{"formula": "In2Ga2ZnCuO8", "sg": "Pm", "xc": "TM", "density of states within about 0.4 eV of the Fermi level [states/eV per atom]": 0.124, "spin polarisation near the Fermi level [%]": -89.65, "largest spin moment on one atom [μB]": 0.649}
{"formula": "VMo(101) surface", "sg": "P4/nmm", "case": "film thickness 10.9 Å", "xc": "r2SCAN", "density of states within about 0.2 eV of the Fermi level [states/eV per atom]": 0.855}
{"formula": "NiCu5Al2", "sg": "P4/mmm", "case": "neutral Al-on-Cu antisite defect (next to 4 Al, 6 Cu and 2 Ni), 32-atom cell, μi = μi(pure element)", "xc": "HSE06", "remark": "doubtful: it includes the strain energy of another functional's geometry", "defect formation energy [eV]": -0.5}
{"formula": "anti-rutile Ti2N", "case": "Ce substituting for Ti, Ce doping level: 12.5%", "xc": "r2SCAN", "density of states within about 0.4 eV of the Fermi level [states/eV per atom]": 0.749}
{"formula": "VZn3Ga3", "sg": "R-3m", "xc": "r2SCAN", "bulk modulus [GPa]": 105}
{"formula": "BaPd2Au(11-20) surface", "sg": "R-3m", "case": "film thickness 6.9 Å", "xc": "r2SCAN", "work function [eV]": 3.5}
{"formula": "TiAl3", "case": "(111) thin film, thickness ~11 Å, Ir replacing the outermost Al atoms", "xc": "PBEsol", "density of states within about 0.2 eV of the Fermi level [states/eV per atom]": 0.736}
{"formula": "RhGa3(100) surface", "sg": "P42/mnm", "case": "film thickness 6.5 Å", "xc": "r2SCAN", "mean distance to the nearest neighbour [Å]": 2.475, "distance between the film's outermost nuclei [Å]": 4.959, "shortest distance between two atoms [Å]": 2.391}
{"formula": "Y6SbTe3S2", "sg": "C2/m", "xc": "r2SCAN+rVV10", "volume [Å³ per atom]": 26}
{"formula": "HfZr5B3N2", "sg": "Cm", "xc": "r2SCAN", "energy of formation [eV per atom]": -1.1}
{"formula": "CoPt5", "sg": "P-62m", "xc": "HSE06", "net moment [μB per atom]": 0.8}
{"formula": "InGa6AlN8", "sg": "F-43m", "case": "neutral native Ga interstitial, 32-atom cell, μi = μi(pure element)", "xc": "HSE06", "remark": "doubtful: it includes the strain energy of another functional's geometry", "defect formation energy [eV]": 8.9}
{"formula": "VWMoGe6", "sg": "Fmm2", "xc": "r2SCAN+rVV10", "remark": "doubtful: it includes the strain energy of another functional's geometry", "energy of formation [eV per atom]": -0.1}
{"formula": "Hf4Al3", "sg": "P6/mmm", "case": "under +3% of biaxial strain in the (0001) plane", "xc": "r2SCAN", "density of states within about 0.4 eV of the Fermi level [states/eV per atom]": 0.443}
{"formula": "HgZnC4N4Se4", "sg": "I-4", "case": "B substituting for C, substituted fraction x = 1/8", "xc": "r2SCAN", "calculated widest gap near the Fermi level [eV]": 2.087, "calculated gap between filled and empty levels [eV]": 0.455}
{"formula": "CeRu2P2(100) surface", "sg": "I4/mmm", "case": "film thickness 8.0 Å", "xc": "SevenNet-l3i5 (machine-learned potential)", "surface energy [J/m²]": 1.5}
{"formula": "ordered Nb2W2.5Mo0.5", "sg": "P4/mmm", "xc": "AM05", "calculated band gap [eV]": 0.0}
{"formula": "PtPd2Al(101) surface", "sg": "I4/mcm", "case": "film thickness 4.4 Å", "xc": "PET-OMAD-S (machine-learned potential)", "surface energy [J/m²]": 1.6}
{"formula": "Ge2As2Te5", "sg": "P-3m1", "xc": "optB88-vdW", "calculated widest gap near the Fermi level [eV]": 0.397, "calculated gap between filled and empty levels [eV]": 0.397}
{"formula": "Ca2LaYIr2Zn2", "sg": "C2", "xc": "HSEsol+SOC", "calculated band gap [eV]": 0.0}
{"formula": "Cu2HfSe3", "sg": "P21/m", "case": "neutral Cu-on-Hf antisite defect, simulation box of 24 atoms", "xc": "LDA", "remark": "doubtful", "net spin moment of the cell [μB]": 0.001, "largest spin moment on one atom [μB]": 0.000}
{"formula": "IrN2", "sg": "P21/c", "case": "Pt substituting for Ir, substituted fraction x = 1/12", "xc": "PET-OMat-S (machine-learned potential)", "substitution energy [eV]": 0.6}
{"formula": "FePt4Pd4", "sg": "I4/mmm", "xc": "MS1", "remark": "doubtful: it includes the strain energy of another functional's geometry", "energy of formation [eV per atom]": -0.1}
{"formula": "KCeS2", "sg": "R-3m", "xc": "PBEsol", "largest spin moment on one atom [μB]": 0.896, "measured": "ordered moment = 0.32 μB (delafossite, rhombohedral, for Ce, 0.072 K, neutron powder diffraction)"}
{"formula": "W2TiSiC4", "sg": "P3m1", "case": "B substituting for C (next to 4 W), substituted fraction x = 1/16", "xc": "SG4", "remark": "doubtful: the average over energy may be far from the value at the Fermi level itself, and can even change the other way", "density of states within about 0.4 eV of the Fermi level [states/eV per atom]": 0.396}
{"formula": "La3Rh9P2", "sg": "P-3m1", "case": "S substituting for P, substituted fraction x = 1/4", "xc": "HISS", "density of states within about 0.4 eV of the Fermi level [states/eV per atom]": 0.384}
{"formula": "ScAgSn", "sg": "P63mc", "case": "(10-10) surface, 15.8 Å film", "xc": "PBEsol", "surface energy [J/m²]": 1.4}
{"formula": "InGaTe3(010) surface", "sg": "Cc", "case": "film thickness 6.4 Å", "xc": "SCAN+rVV10", "remark": "doubtful: it includes the strain energy of another functional's geometry", "surface energy [J/m²]": 0.3}
{"formula": "CaCo2SiP", "sg": "I4mm", "case": "Fe substituting for Co, 1 in 10", "xc": "r2SCAN", "density of states within about 0.4 eV of the Fermi level [states/eV per atom]": 0.513}
{"formula": "ZrTaC2(001) surface", "sg": "P4/nmm", "case": "film thickness 9.1 Å", "xc": "HSE06", "work function [eV]": 3.1}
{"formula": "HfPd5In4", "sg": "P4/mmm", "case": "neutral Pd vacancy (site 2 of 3), 40-atom cell", "xc": "r2SCAN+SOC", "density of states within about 0.4 eV of the Fermi level [states/eV per atom]": 0.345}
{"formula": "Al4N2PAs", "sg": "P3m1", "xc": "PBEsol+D3(BJ)+SOC", "density of states within about 0.4 eV of the Fermi level [states/eV per atom]": 0.051}